Calculated properties

PET-MAD-S 1.6 (machine-learned potential) predicts that Ga2Al3P4As (space group Cm) has a bulk modulus of 76 GPa.

r²SCAN+rVV10 gives B substituting for Si (4-fold site) in Si3Se2O4 (space group C2) (1 in 9) (remark: doubtful: it includes the strain energy of another functional's geometry) a substitution energy E_sub of 2.20 eV.

PBE+D3(BJ) predicts that ordered W0.5Mo0.5S2 (space group Cm, monoclinic) has a theoretical Eg (direct) of 1.574 eV. Measurements on W0.5Mo0.5S2 (alloy, P63/mmc) find a smallest direct gap of 1.92 eV (80 K, reflectance).

SevenNet-0 (machine-learned potential) predicts that Th8CdCu3 (space group P422) has a formation energy of -0.08 eV atom⁻¹.

PBE0@PBE gives a sheet of BiI3 an E_vac − E_VBM of 7.49 eV.

r²SCAN+D3(BJ) gives the As_Te defect in tellurium (space group P3_121, trigonal) (on 1 of 27 sublattice sites) a theoretical largest spacing between adjacent energy levels near the Fermi level of 0.243 eV and a theoretical occupied-unoccupied gap of 0.000 eV. As measured, undoped Te (P3121) has a band gap of 0.33 eV (0 K).

PET-OMat-S (machine-learned potential) predicts that the Yb_Ti defect in titanium dioxide (space group P6_222, hexagonal) (on 1 of 9 sublattice sites) has a substitution energy E_sub of 1.10 eV.

PBEsol predicts that Bi2ScAlO6 (space group I4/m, tetragonal) has a formation energy of -2.27 eV atom⁻¹.

optB88-vdW predicts that the (001) surface plane of hydrophilite (calcium chloride) (6.2 Å thick layer) has a surface formation energy of 0.61 J/m^2.

PBEsol predicts that an ordered Si0.5Ge0.5O2(110) slab (space group I4_1md, tetragonal) (8.6 Å thick layer) has an E_vac − E_VBM of 8.45 eV.

PBE predicts that SrPd2As2 (space group P4/nmm, tetragonal) has a length of lattice vector a of 4.484 Å and a cell parameter along the c axis of 10.16 Å.

PBEsol predicts that a Sc2CSe(11-20) slab (space group R-3m, rhombohedral) (5.3 Å thick layer) (remark: doubtful: it includes the strain energy of another functional's geometry) has a surface formation energy of 1.82 J/m^2.

r²SCAN+rVV10 predicts that Hf3Ge3N4O6 (space group Amm2, orthorhombic) has a me* of 0.34 m₀.

PBEsol predicts that Bi3As5 (space group R3m, rhombohedral) has a crystallographic density Dx of 7.929 g cm⁻³, a mean NN distance of 2.670 Å, a length of lattice vector a of 8.201 Å, a cell parameter along the c axis of 10.80 Å, a Bi–neighbour distance averaged over the 6 closest atoms of 2.994 Å and an As–neighbour distance averaged over the 6 closest atoms of 2.993 Å.

PET-MAD-S 1.6+D3(BJ) (machine-learned potential) gives InGaSeTe (space group P3m1, trigonal) a V/N of 29.8 Å³ per atom.

PBEsol gives Ga substituting for Al (next to 4 Cu and 4 Ir) in IrCoCuAl3 (space group P4mm) (1 in 12) an average DOS within approximately ±0.4 eV of the Fermi level of 0.297 states/eV per atom, an electron spin polarization in an energy window around EF of 1.65 %, a total spin moment ms of the cell of 1.284 Bohr magnetons and a maximum local spin moment of 0.380 Bohr magnetons.

rigid-ion Morse (force field) predicts that ordered Mg0.625Zn0.375O (space group I4/mmm, tetragonal) has a V/N of 9.3 Å³ per atom.

PW91 predicts that a Ta2Mo(001) slab (space group Fmmm, orthorhombic) (13.6 Å thick layer) (remark: doubtful: it includes the strain energy of another functional's geometry) has a surface formation energy of 2.47 J/m^2.

PBEsol gives the Br_Te defect in HgZnSeTe (space group P3m1, trigonal) (on 1 of 9 sublattice sites) a substitution energy E_sub of -0.32 eV.

EAM (force field) gives PtNiCu2 (space group C2/m, monoclinic) a V/N of 11.7 Å³ per atom.

LDA gives a tin monophosphide(11-20) slab (space group P-3m1, trigonal) (8.3 Å thick layer) a vacuum work function of 4.80 eV.

PBE+D3(BJ) predicts that the Cl_Se defect in ordered WS1.75Se0.25 (space group P3m1, trigonal) (on 1 of 4 sublattice sites) has a length of lattice vector a of 3.160 Å, a cell parameter along the c axis of 24.49 Å, a mean dopant–neighbour distance over the 3 closest atoms of 2.510 Å and a change in average atomic volume of -0.340 %.

PBE predicts that cubic inverse perovskite Ca3GeO has a bulk modulus of 57 GPa.

PET-OMat-S (machine-learned potential) predicts that the neutral Ge_C defect (site 1 of 3) in GeSi8C3 (space group Cm, monoclinic) (36-atom simulation cell, with respect to the elemental phases) has an E_f of 0.02 eV.

PBE+D3(BJ) predicts that the Te_Se defect (site 3 of 4) in NbMo3Se8 (space group Pmm2, orthorhombic) (on 1 of 16 sublattice sites) (remark: doubtful) has an average DOS within approximately ±0.4 eV of the Fermi level of 0.280 states/eV per atom.

PBE gives ScInGa2O6 (space group Cm, monoclinic) a formation energy of -2.21 eV atom⁻¹.

PBE gives the neutral Vac_O defect (2-fold site) in thortveitite-type manganese pyrovanadate (supercell size: 33 atoms) a mean radial displacement of the defect's first coordination shell (positive outward) of 0.441 Å and a largest displacement magnitude among host-lattice atoms of 0.444 Å.

PBE predicts that the P_Se defect in bismuth oxyselenide (space group I4/mmm, tetragonal) (on 1 of 5 sublattice sites) has a length of lattice vector a of 3.912 Å, a cell parameter along the c axis of 12.48 Å, a mean dopant–neighbour distance over the 20 closest atoms of 3.568 Å and a change in average atomic volume of -0.163 %.

PBE+D3(BJ) predicts that a Ga2AlPAs2(11-20) slab (space group P3m1, trigonal) (5.9 Å thick layer) has a CBM depth below vacuum of 4.93 eV.

PBEsol gives the (11-20) surface of wurtzite AlAs (space group P63mc) (8.0 Å film) a mean NN distance of 2.428 Å, a vertical distance between the film's topmost and bottommost nuclei of 6.456 Å and a minimum atomic pair distance r_min of 2.408 Å.

HSE06 predicts that Cs2InAlBr4Cl2 (space group I4/mmm, tetragonal) (remark: doubtful: it includes the strain energy of another functional's geometry) has a ΔE_mix vs. Fm-3m Cs2InAlBr6 and Fm-3m Cs2InAlCl6 of 0.186 meV/atom.

PBEsol predicts that the (10-10) surface of MoN (space group P63/mmc) (7.4 Å film) has a vacuum work function of 4.81 eV. In experiments on MoN (phase not stated), the work function is 5.33 eV (capacitor top electrode material).